Calculated properties

[Boltzmann equation in r2SCAN] SnAlPO6 (P312), temperature: 300, grain: 20: κ_l,avg (300 K, phonon BTE, r2SCAN) = 29.77 W/m-K, minimum over directions of the lattice thermal conductivity κ_l at 300 K from r2SCAN Boltzmann transport = 29.59 W/m-K, lattice thermal conductivity anisotropy ratio κ_max/κ_min at 300 K (BTE, r2SCAN) = 1.01, mean ratio of phonon line width to phonon frequency at 300 K (DFT-BTE, r2SCAN) = 0.63 %, ratio of coherence conductivity κ_c to total lattice thermal conductivity κ_L at 300 K (BTE with the r2SCAN functional) = 0.85 %, average lattice thermal conductivity at 300 K for a grain size of 20 nm (r2SCAN) = 8.2 W/m-K
[Boltzmann equation in r2SCAN] BeWO(PO4)2 (P2/c), temperature: 300: κ_l,avg (300 K, phonon BTE, r2SCAN) = 11.29 W/m-K, smallest principal value of the lattice thermal conductivity tensor at 300 K calculated with the r²SCAN functional = 9.46 W/m-K, maximum-to-minimum directional phonon thermal conductivity ratio at 300 K from the r²SCAN functional = 1.4, mean relative phonon linewidth at 300 K (r2SCAN) = 0.8 %, ratio of coherence conductivity κ_c to total lattice thermal conductivity κ_L at 300 K (BTE with the r2SCAN functional) = 2.42 %
[Boltzmann equation in r2SCAN] Al3Be4Ag2NaO10 (R-3m), temperature: 300: κ_l,avg (300 K, phonon BTE, r2SCAN) = 39.37 W/m-K, smallest principal value of the lattice thermal conductivity tensor at 300 K calculated with the r²SCAN functional = 13.15 W/m-K, maximum-to-minimum directional phonon thermal conductivity ratio at 300 K from the r²SCAN functional = 4, mean relative phonon linewidth at 300 K (r2SCAN) = 0.7 %, ratio of coherence conductivity κ_c to total lattice thermal conductivity κ_L at 300 K (BTE with the r2SCAN functional) = 1.02 %
[Boltzmann equation in r2SCAN] BiInNaSb3 (Pnma), temperature: 300: κ_l,avg (300 K, phonon BTE, r2SCAN) = 0.65 W/m-K, minimum over directions of the lattice thermal conductivity κ_l at 300 K from r2SCAN Boltzmann transport = 0.32 W/m-K, lattice thermal conductivity anisotropy ratio κ_max/κ_min at 300 K (BTE, r2SCAN) = 4.15, mean ratio of phonon line width to phonon frequency at 300 K (DFT-BTE, r2SCAN) = 5.56 %, ratio of coherence conductivity κ_c to total lattice thermal conductivity κ_L at 300 K (BTE with the r2SCAN functional) = 15.20 %
[Boltzmann equation in r2SCAN] Be9O6N2 (P63/mmc), temperature: 300, grain: 20: κ_l,avg (300 K, phonon BTE, r2SCAN) = 112.10 W/m-K, mean ratio of phonon line width to phonon frequency at 300 K (DFT-BTE, r2SCAN) = 0.33 %, ratio of coherence conductivity κ_c to total lattice thermal conductivity κ_L at 300 K (BTE with the r2SCAN functional) = 1.07 %, average lattice thermal conductivity at 300 K for a grain size of 20 nm (r2SCAN) = 29.9 W/m-K
[Boltzmann equation in r2SCAN+rVV10] half-Heusler IrNbGe, temperature: 300, grain: 20: κ_l,avg (300 K, phonon BTE, r2SCAN) = 33.23 W/m-K, minimum over directions of the lattice thermal conductivity κ_l at 300 K from r2SCAN Boltzmann transport = 33.23 W/m-K, lattice thermal conductivity anisotropy ratio κ_max/κ_min at 300 K (BTE, r2SCAN) = 1.00, mean ratio of phonon line width to phonon frequency at 300 K (DFT-BTE, r2SCAN) = 0.23 %, ratio of coherence conductivity κ_c to total lattice thermal conductivity κ_L at 300 K (BTE with the r2SCAN functional) = 0.45 %, direction-averaged lattice thermal conductivity κ_L for 20 nm grains at 300 K from dispersion-corrected r2SCAN = 8 W/m-K
[Boltzmann equation in r2SCAN+rVV10] Sn2TeSe (P21), temperature: 300: κ_l,avg (300 K, phonon BTE, r2SCAN) = 1.03 W/m-K, minimum over directions of the lattice thermal conductivity κ_l at 300 K from r2SCAN Boltzmann transport = 0.65 W/m-K, lattice thermal conductivity anisotropy ratio κ_max/κ_min at 300 K (BTE, r2SCAN) = 2.28, mean ratio of phonon line width to phonon frequency at 300 K (DFT-BTE, r2SCAN) = 1.92 %, ratio of coherence conductivity κ_c to total lattice thermal conductivity κ_L at 300 K (BTE with the r2SCAN functional) = 13.22 %
[Boltzmann equation in r2SCAN] ScTaO4 (scandium tantalate) (I-4m2), temperature: 300: κ_l,avg (300 K, phonon BTE, r2SCAN) = 12.38 W/m-K, minimum over directions of the lattice thermal conductivity κ_l at 300 K from r2SCAN Boltzmann transport = 4.63 W/m-K, lattice thermal conductivity anisotropy ratio κ_max/κ_min at 300 K (BTE, r2SCAN) = 3.51, mean ratio of phonon line width to phonon frequency at 300 K (DFT-BTE, r2SCAN) = 1.90 %, ratio of coherence conductivity κ_c to total lattice thermal conductivity κ_L at 300 K (BTE with the r2SCAN functional) = 2.32 %
[Boltzmann equation in r2SCAN] zircon-type yttrium arsenate (I41/amd), temperature: 300: κ_l,avg (300 K, phonon BTE, r2SCAN) = 13.45 W/m-K, minimum over directions of the lattice thermal conductivity κ_l at 300 K from r2SCAN Boltzmann transport = 11.16 W/m-K, lattice thermal conductivity anisotropy ratio κ_max/κ_min at 300 K (BTE, r2SCAN) = 1.62, mean ratio of phonon line width to phonon frequency at 300 K (DFT-BTE, r2SCAN) = 1.20 %, ratio of coherence conductivity κ_c to total lattice thermal conductivity κ_L at 300 K (BTE with the r2SCAN functional) = 3.24 %
[Boltzmann equation in r2SCAN] alpha-PbO2-type germanium dioxide, temperature: 300, grain: 20: κ_l,avg (300 K, phonon BTE, r2SCAN) = 28.92 W/m-K, minimum over directions of the lattice thermal conductivity κ_l at 300 K from r2SCAN Boltzmann transport = 25.15 W/m-K, lattice thermal conductivity anisotropy ratio κ_max/κ_min at 300 K (BTE, r2SCAN) = 1.24, mean ratio of phonon line width to phonon frequency at 300 K (DFT-BTE, r2SCAN) = 0.86 %, ratio of coherence conductivity κ_c to total lattice thermal conductivity κ_L at 300 K (BTE with the r2SCAN functional) = 1.42 %, average lattice thermal conductivity at 300 K for a grain size of 20 nm (r2SCAN) = 9.1 W/m-K; vs expt.: GeO2 (P42/mnm): thermal conductivity = 52.9 W/(m K) (film, 1100 nm, along c, 300 K, time-domain thermoreflectance)
[Boltzmann equation in r2SCAN] CdSb-type zinc monoarsenide, temperature: 300: κ_l,avg (300 K, phonon BTE, r2SCAN) = 3.36 W/m-K, minimum over directions of the lattice thermal conductivity κ_l at 300 K from r2SCAN Boltzmann transport = 2.88 W/m-K, lattice thermal conductivity anisotropy ratio κ_max/κ_min at 300 K (BTE, r2SCAN) = 1.26, mean ratio of phonon line width to phonon frequency at 300 K (DFT-BTE, r2SCAN) = 3.89 %, ratio of coherence conductivity κ_c to total lattice thermal conductivity κ_L at 300 K (BTE with the r2SCAN functional) = 6.09 %; vs expt.: thermal conductivity = 2 W/(m K) (295 K, total conductivity measured at 2-400 K)
[Boltzmann equation in r2SCAN+rVV10] PdGeS (P213), temperature: 300: κ_l,avg (300 K, phonon BTE, r2SCAN) = 19.95 W/m-K, minimum over directions of the lattice thermal conductivity κ_l at 300 K from r2SCAN Boltzmann transport = 19.95 W/m-K, lattice thermal conductivity anisotropy ratio κ_max/κ_min at 300 K (BTE, r2SCAN) = 1.00, mean ratio of phonon line width to phonon frequency at 300 K (DFT-BTE, r2SCAN) = 0.40 %, ratio of coherence conductivity κ_c to total lattice thermal conductivity κ_L at 300 K (BTE with the r2SCAN functional) = 1.00 %